Computed values

[GW (G₀W₀@PBE)] HgSnS2 in R3m: theoretical VBM–CBM gap = 0.80 eV
[DFT-LDA] Hf2SSe3 in P3m1: mean atomic volume = 22.8 A^3/atom
[r²SCAN] PZT 50/50 (Pb2ZrTiO6) in I4mm (remark: doubtful: it relaxed to a cell whose proportions differ from the given one's by over 8%): E_f = -2.68 eV atom⁻¹
[GGA-PBEsol] Co2CuTa in P4/mmm: E_f = -0.17 eV atom⁻¹
[vdW-DF] sodium manganese dioxide (NaMnO2) in P-1: theoretical VBM–CBM gap = 1.68 eV
[GFN1-xTB (tight binding)] Sn4Si3C in Pm: lowest q = 0 optical phonon frequency ν_opt (minus sign if imaginary) = 66.67 1/cm
[GGA-PBEsol] niobium phosphide (NbP) in P-6m2, +0.5% biaxial strain in the (0001) plane (remark: without LO-TO splitting): highest phonon wavenumber at q = 0 (without LO–TO splitting) = 369 1/cm; vs measured: unstrained NbP (I41md): highest zone-centre phonon = 391 cm⁻¹ (single crystal, Raman at room temperature)
[GGA-PBEsol] AlScIn2N4 in Pm: m_e* = 0.16 m₀
[GGA-PBE] Ba4Zn2AsPBi2 in Cm, -1.5% biaxial strain in the (001) plane: theoretical VBM–CBM gap = 0.39 eV
[GGA-PBE] Al2GaN3 in P3m1: mean atomic volume = 11.0 A^3/atom
[PET-OMat-S (machine-learned potential)] Bi3AlGa2 in P63mc: E_f = 0.07 eV atom⁻¹
[GGA-PBE] CrScC2 in Cmcm: magnetic moment per atom = 0.00 μB per atom